{"compound": "NaAsSe2", "space_group": "C2/c", "method": "r2SCAN", "calculated bandgap energy [eV]": 1.3, "measured": "NaAsSe2 (Pc): optical gap = 1.87 eV (roughly, from a Tauc plot that assumes a direct gap, at room temperature, by diffuse reflectance, on a powder)"}
{"compound": "CsKCoO3", "space_group": "P21/m", "method": "HSE06", "calculated bandgap energy [eV]": 3.1}
{"compound": "ScSbSe3", "space_group": "R3m", "method": "r2SCAN+D4", "calculated bandgap energy [eV]": 1.1}
{"compound": "half-Heusler HfIrSb", "space_group": "F-43m", "method": "HSE06", "calculated bandgap energy [eV]": 1.6}
{"compound": "CsAgHgTe2", "space_group": "Cmme", "method": "r2SCAN+rVV10", "calculated bandgap energy [eV]": 1.2}
{"compound": "BaGaGe", "space_group": "P-6m2", "method": "r2SCAN", "calculated bandgap energy [eV]": 0.0}
{"compound": "TlBa2YCu2O7", "space_group": "P4/mmm", "method": "r2SCAN", "calculated bandgap energy [eV]": 0.4}
{"compound": "ordered Na0.5Li0.5BH4", "space_group": "P3m1", "method": "HSE06", "calculated bandgap energy [eV]": 7.7}
{"compound": "CdTiO3", "space_group": "P21/c", "method": "r2SCAN", "calculated bandgap energy [eV]": 3.1, "measured": "CdTiO3 (Pnma): band gap = 2.8 eV (powder, diffuse reflectance)"}
{"compound": "MnSe2", "space_group": "Pnnm", "method": "HSE06", "calculated bandgap energy [eV]": 0.6}
{"compound": "KBaNb2Se6", "space_group": "Cm", "method": "LDA", "calculated bandgap energy [eV]": 0.0}
{"compound": "USeS", "space_group": "Pnma", "method": "r2SCAN", "calculated bandgap energy [eV]": 0.0}
{"compound": "LiYSiO4", "space_group": "Cmcm", "method": "HSE06", "calculated bandgap energy [eV]": 5.7}
{"compound": "KAgAuP3", "space_group": "Cc", "method": "HSE06", "calculated bandgap energy [eV]": 1.2}
{"compound": "Mg3Fe3O8", "space_group": "C2/m", "method": "r2SCAN+U", "calculated bandgap energy [eV]": 0.6}
{"compound": "RbZnSb", "space_group": "P213", "method": "HSE06", "calculated bandgap energy [eV]": 1.4}
{"compound": "La4PdO7", "space_group": "C2/m", "method": "HSE06", "calculated bandgap energy [eV]": 2.2}
{"compound": "Li4YScSi3", "space_group": "Pm", "method": "PBE", "calculated bandgap energy [eV]": 0.0}
{"compound": "SrGe2", "space_group": "Pnma", "method": "HSE06", "calculated bandgap energy [eV]": 0.7}
{"compound": "Cs2PtAs2", "space_group": "Cmcm", "method": "B3LYP", "calculated bandgap energy [eV]": 1.9}
{"compound": "CaAgAs", "space_group": "P-62m", "method": "HSE06", "calculated bandgap energy [eV]": 0.0}
{"compound": "MgBe2H6", "space_group": "Cm", "method": "r2SCANh", "calculated bandgap energy [eV]": 4.5}
{"compound": "Sr2Co2O5", "space_group": "Amm2", "method": "HSE06", "calculated bandgap energy [eV]": 1.7}
{"compound": "KZnAs", "space_group": "P-6m2", "method": "an optimally tuned hybrid with spin-orbit coupling", "calculated bandgap energy [eV]": 1.2}
{"compound": "β-cristobalite SiO2", "space_group": "I-42d", "method": "PBE", "calculated bandgap energy [eV]": 5.7, "measured": "SiO2 (phase not stated): band gap = 9.0 eV (indirect)"}
{"compound": "zircon-type TmCrO4", "method": "r2SCAN+U", "remark": "4f levels left out", "calculated bandgap energy [eV]": 0.4}
{"compound": "LiOsO2F2", "space_group": "I41md", "method": "r2SCANh", "calculated bandgap energy [eV]": 1.3}
{"compound": "monoclinic Cu2GeS3", "space_group": "Cc", "method": "HSEsol", "calculated bandgap energy [eV]": 1.4, "measured": "band gap = 1.59 eV (exciton photoluminescence)"}
{"compound": "Bi2O2S", "space_group": "Pnnm", "method": "HSE06", "calculated bandgap energy [eV]": 1.6}
{"compound": "Cs2CeAt6", "space_group": "I4/m", "method": "r2SCAN+rVV10", "calculated bandgap energy [eV]": 0.7}
{"compound": "LuHfTaO6", "space_group": "Cc", "method": "r2SCAN", "calculated bandgap energy [eV]": 4.0}
{"compound": "Cs2H17", "space_group": "Pmm2", "method": "GW (G0W0@HSE06)", "calculated bandgap energy [eV]": 5.8}